Calculated properties

HgCsSbSe3 [#63] by DFT-HSE06 -> theoretical minimum direct band gap 1.17 eV; vs measured: band gap 1.6 eV (powder, diffuse reflectance)